Computed values

Calculations on Y2C (R-3m) with PET-OMat-S (machine-learned potential) yield a volume of 23 A^3/atom. Experiment gives it a volume of 22.71 Å³/atom (diffraction).